Mn6Fe7 (C2/m) by r2SCAN -> largest local moment 3.53 Bohr magnetons, spontaneous magnetization 1.56 T, absolute spin polarisation at the Fermi level 4 %, energy of the lowest non-ferromagnetic order relative to the ferromagnetic state -82 meV per magnetic atom
Fe5Ir (P-3m1) by r2SCAN -> largest local moment 2.96 Bohr magnetons, spontaneous magnetization 2.30 T, absolute spin polarisation at the Fermi level 56 %, energy of the lowest non-ferromagnetic order relative to the ferromagnetic state 77 meV per magnetic atom
ScTiN2(101) surface (C2/m) by r2SCAN -> workfunction 2.37 eV
SnF2 (P41212) by HSE06 -> ΔH_f -2.29 eV atom⁻¹; vs measured: SnF2 (C2/c): formation enthalpy -672.1 kJ/mol (at 298 K, by solution calorimetry)
α-LiFeO2-type LiInO2 by an independent-particle absorption spectrum (r2SCAN, shifted to HSE06's gap) -> calculated optical absorption edge minus bandgap 0.82 eV, birefringence value (Δn) at λ = 589 nm 0.016, index of refraction at 589 nm 1.95
double perovskite Sr2NiMoO6 (I4/m) by Boltzmann equation in r2SCAN+U -> coherence fraction κ_C/κ_L at 300 K (r2SCAN+U, BTE) 16.54 %, mean relative phonon linewidth at 300 K (BTE, r2SCAN+U) 3.50 %
ordered MoTe0.5Se1.5(010) surface (Pbcm) by r2SCAN+rVV10 -> specific surface energy 0.19 J/m²
K2As2P (Fmmm) by r2SCAN+rVV10, harmonic -> lowest zone-centre optical mode frequency calculated with r2SCAN (negative if imaginary) 48 cm-1, max. phonon frequency at q = 0 (r2SCAN, without NAC) 413 cm-1, softest cell-doubling zone-boundary phonon in r2SCAN (imaginary frequencies given as negative) 26 cm-1, softest unstable phonon frequency calculated with the r2SCAN functional (negative, or 0 if there is none) 0 cm-1, maximum phonon wavenumber at the r2SCAN level 414 cm-1, mean vibrational frequency from the r²SCAN functional 147 cm-1